{"compound": "Al2GaSb3", "space_group": "Imm2", "method": "AM05", "calculated band gap [eV]": 0.77}
{"compound": "CoSe", "space_group": "Fm-3m", "system": "at 3 GPa", "method": "DFT-PBE", "average volume per atom [Å³/atom]": 14.7, "measured": "CoSe (P63/mmc) at ambient pressure: volume 15.12 Å³/atom (diffraction)"}
{"compound": "Ba2CoH6O6", "space_group": "P21/c", "system": "+2.4% isotropic strain within the (010) plane", "method": "DFT-PBE", "a [Å]": 6.117, "b [Å]": 6.359, "c-axis length [Å]": 10.54, "mass per unit volume [g/cc]": 4.267, "mean nearest-neighbour distance [Å]": 1.274, "shortest Co–neighbor distance in the first coordination shell [Å]": 2.028, "measured": "Ba2CoH6O6 (P21/c): a = 6.085 Å (298 K, diffraction, on the paper's own axes)"}
{"compound": "ordered KBeAs0.5Sb0.5", "space_group": "P-6m2", "method": "DFT (LDA)", "formation energy from the elements [eV per atom]": -0.31}
{"compound": "Ge3S4Se2", "system": "2D sheet", "method": "DFT-PBEsol", "remark": "doubtful", "E_vac − E_CBM [eV]": 5.59}
{"compound": "F6Ni3O6Sc4", "space_group": "I-43m", "method": "PBE+U", "a [Å]": 8.100}
{"compound": "LiMnO4Si", "space_group": "P212121", "method": "PBE+U", "total magnetic moment per atom [Bohr magnetons per atom]": 0.57}
{"compound": "beta-tridymite SiO2", "space_group": "P63/mmc", "system": "+2.4% biaxial strain in the (0001) plane, other dimensions held", "method": "PBE0@PBE", "calculated minimum direct band gap [eV]": 7.721, "measured": "unstrained SiO2 (P42/mnm): optical gap 8.75 eV (single crystal, 290 K, optical absorption threshold)"}
{"compound": "Cd2O6ScV", "space_group": "Cmc21", "method": "DFT-r2SCAN", "total magnetic moment per atom [Bohr magnetons per atom]": 0.00}
{"compound": "NbSi8Ti3", "space_group": "Pmm2", "system": "+2% [100] uniaxial strain, lateral dimensions fixed", "method": "rSCAN", "calculated band gap [eV]": 0.00}
{"compound": "ordered AgTa0.5Nb0.5O3", "space_group": "R3", "system": "+1.5% isotropic strain within the (0001) plane", "method": "DFT-PBEsol", "conduction-band effective mass [m0]": 0.69}
{"compound": "cubic BaMoO3", "system": "at 5 gigapascals", "method": "DFT-r2SCAN", "frequency of the lowest Γ-point optical mode (negative values denote imaginary frequencies) [cm-1]": 152.3}
{"compound": "cubic CTa", "method": "optB88-vdW", "average volume per atom [Å³/atom]": 11.2, "measured": "volume 11.04 Å³/atom (diffraction)"}
{"compound": "TiMoSe3Te", "space_group": "P3m1", "method": "PBE+D3(BJ)", "average volume per atom [Å³/atom]": 21.2}
{"compound": "N2SnZn", "space_group": "P21/c", "method": "DFT-r2SCAN", "hole effective mass (harmonic mean over directions) [m0]": 0.209, "total energy with respect to the Ima2 structure [meV per atom]": -373.0}
{"compound": "GeN4Si2", "space_group": "Cc", "system": "-2% isotropic strain within the (001) plane", "method": "DFT-PBE", "E_strain [meV per atom]": 13.40, "average of the two in-plane principal stresses (tension taken as positive) [GPa]": -10.44}
{"compound": "Fe4MnTa", "space_group": "P-6m2", "method": "DFT-PBEsol", "electron spin polarization in an energy window around E_F [%]": -0.07, "maximum site-projected spin moment [μ_B]": 2.966}
{"compound": "C", "system": "sheet, +0.8% biaxial strain in its plane", "method": "DFT-PBE", "remark": "doubtful", "electron work function [eV]": 4.32}
{"compound": "CsAgCl2", "space_group": "Cmcm", "method": "DFT-PBEsol", "a [Å]": 4.371, "b [Å]": 18.88, "c-axis length [Å]": 5.538, "mass per unit volume [g/cc]": 4.530, "mean nearest-neighbour distance [Å]": 2.747, "measured": "a = 4.374, b = 19.199, c = 5.685 Å (diffraction, on the paper's own axes)"}
{"compound": "Ni6Pd", "space_group": "Immm", "method": "revPBE", "calculated band gap [eV]": 0.00}
{"compound": "hexagonal CsMgCl3", "space_group": "P63/mmc", "system": "+1.5% uniaxial strain along [0001]", "method": "DFT-PBEsol", "hole effective mass (harmonic mean over directions) [m0]": 2.314}
{"compound": "Ga2BP3", "space_group": "Imm2", "method": "DFT-r2SCAN", "d_max from B to its first coordination shell [Å]": 2.107}
{"compound": "ordered CuIn0.5Al0.5O2", "space_group": "P2/m", "method": "DFT-r2SCAN", "a [Å]": 5.406, "b [Å]": 3.059, "c-axis length [Å]": 5.989, "mass per unit volume [g/cc]": 5.869, "mean nearest-neighbour distance [Å]": 1.891, "conventional unit cell angle β [deg]": 108.0}
{"compound": "F6Li2Mn", "space_group": "P42/mnm", "system": "biaxially strained by -2.4% in the (001) plane, cell otherwise fixed", "method": "RPBE", "total magnetic moment per atom [Bohr magnetons per atom]": 0.33}